DFT results

RbOH·2H2O (space group P4mm) by r2SCAN+rVV10 → average volume per atom 9.5 A^3/atom
O4 Sr1 Tl2 (space group Pnma) by r²SCAN → average volume per atom 14.5 A^3/atom; vs lab value: volume = 14.27 Å³/atom (diffraction)
B1 C3 Ir1 W4 (space group P63mc) by r²SCAN → average volume per atom 11.1 A^3/atom
Ge1 Mg1 Ru1 (space group P4/nmm) by r²SCAN → average volume per atom 17.2 A^3/atom